Compound & Symmetry & Case & Theory & Remark & Result & expt. \\
\hline
Cr8PdGe2Sb4 & I-42m & - & PBE & - & largest spin moment on one atom 1.530 μB & - \\
ZnCdGeSiO6 & R3 & +3% uniaxial strain along [0001] & r²SCAN & - & mean transverse strain -0.323 % & - \\
Mo2S3Se & P3m1 & - & vdW-DF-cx & - & theoretical band gap 0.74 eV & Mo2S3Se (alloy, P63/mmc): optical gap 1.79 eV (1 layer, photoluminescence) \\
orthorhombic ordered PtGe$_{0.5}$Si$_{0.5}$ & Pmc2$_1$ & [100]–[001] shear strain: +2.25% & PW91 & - & density of states within about 0.2 eV of the Fermi level 0.248 states/eV per atom & - \\
α-NaVO$_3$ & C2/c & -0.5% (100) biaxial strain & SevenNet-0 (machine-learned potential) & - & volume 15.0 Å³/atom & unstrained NaVO3 (Cc): volume 13.74 Å³/atom (diffraction) \\
trigonal In$_2$Ga$_4$As$_5$Sb & P3m1 & uniaxial strain ∥ [11-20]: +1% & r²SCAN & - & volume 25.8 Å³/atom & - \\
orthorhombic Ti$_3$VO$_8$ & Immm & - & PBEsol & - & lattice constant a 5.843 Å; lattice constant b 6.470 Å; lattice constant c 6.499 Å; density 4.360 g/cm³; mean distance to the nearest neighbour 1.929 Å & - \\
PbZrO3 & P4mm & - & r²SCAN & - & formation energy -2.75 eV/atom & - \\
cubic AgRu$_3$ & Pm-3m & - & LDA & doubtful & formation energy 0.64 eV/atom & - \\
Ba2LaTaO6 & C2/m & - & RPBE & doubtful & hole mass (harmonic mean over directions) 1.652 m_e & - \\
monoclinic Nb$_3$AsP$_2$ & Cm & Cm-type order, 25% pairs of dissimilar atoms & revTPSS & doubtful: it includes the strain energy of another functional's geometry & formation energy -0.94 eV/atom & - \\
monoclinic Os$_4$Li$_3$Si$_3$ & C2/m & - & LDA & doubtful: the average over energy may be far from the value at the Fermi level itself, and can even change the other way & density of states within about 0.2 eV of the Fermi level 0.527 states/eV per atom & - \\
cubic Li$_3$WCl$_6$ & Fm-3m & - & LAK & doubtful: it includes the strain energy of another functional's geometry & formation energy -1.26 eV/atom & - \\
α-CsCl & Pm-3m & +1% biaxial strain in the (111) plane & GW (G₀W₀@PBE) & - & theoretical smallest direct gap 7.810 eV & unstrained CsCl (Pm-3m): band gap 8.0 eV \\
orthorhombic AgNiSb & Pna2$_1$ & - & PBE & - & magnetic moment 0.00 μB/atom & - \\
trigonal HgCoOSe & P3m1 & - & PBE & not the ground state & magnetic moment 0.54 μB/atom & - \\
Cd2ZnS2Se & I-4m2 & -1% biaxial strain in the (001) plane & PBEsol & - & strain normal to the (001) plane 1.354 % & - \\
zinc-blende AlSb & - & - & LDA & without LO-TO splitting & highest zone-center phonon 316 cm-1 & highest zone-centre phonon 319 cm⁻¹ (infrared reststrahlen reflectivity) \\
orthorhombic Cd$_5$Al$_3$ & F222 & - & LDA & - & lowest optical phonon at the zone centre (negative if imaginary) 39.39 cm⁻¹ & - \\
Cu2CoSnSe4 & C2 & - & PBE & - & volume 23.2 Å³/atom & Cu2CoSnSe4 (I-42m): volume 22.72 Å³/atom (diffraction) \\
BaSnO2Te & P4/mmm & - & MACE-MPA-0 (machine-learned potential) & without LO-TO splitting & highest zone-center phonon 218 cm-1 & - \\
monoclinic SnSi$_2$O$_6$ & C2 & - & r²SCAN & - & mean distance from the Sn site to its 4 nearest neighbours 1.934 Å & - \\
PdPtGe2 & Pmn21 & on the lattice of PdNiGe2 & LDA & - & density of states within about 0.2 eV of the Fermi level 0.258 states/eV per atom & - \\
monoclinic ordered In$_{0.75}$Ga$_{0.25}$N & C2/m & +0.8% (001) biaxial strain & PBEsol & - & volume 12.0 Å³/atom & - \\
tetragonal SiO$_2$ & I4/mmm & ε$_{biax}$ = +1.5% in the (001) plane, all other strains zero & r²SCAN & - & energy relative to the unstrained cell 6.289 meV/atom; mean in-plane stress, positive in tension 4.135 GPa & - \\
monoclinic AlNbO$_4$ & P2$_1$/c & - & PBEsol & - & bulk modulus 253 GPa & - \\
monoclinic SnWO$_5$ & Pm & - & r²SCAN & doubtful: it includes the strain energy of another functional's geometry & formation energy -1.95 eV/atom & - \\
Co5Ag2Cu & P3m1 & - & LDA & - & magnetic moment 0.97 μB/atom & - \\
orthorhombic ordered In$_{0.5}$Ga$_{0.5}$Sb & Pmc2$_1$ & - & PBE & - & bulk modulus 40 GPa & - \\
trigonal HfZrVSe$_6$ & P3m1 & - & PBE+D3(BJ) & - & volume 22.4 Å³/atom & - \\
tetragonal MgCd$_4$S$_4$Se & I-4m2 & - & PBE & - & electron effective mass 0.15 m_e & - \\
tetragonal PbSn$_4$S$_5$ & I4/mmm & -0.75% (001) biaxial strain & PBEsol & - & strain normal to the (001) plane 0.152 % & - \\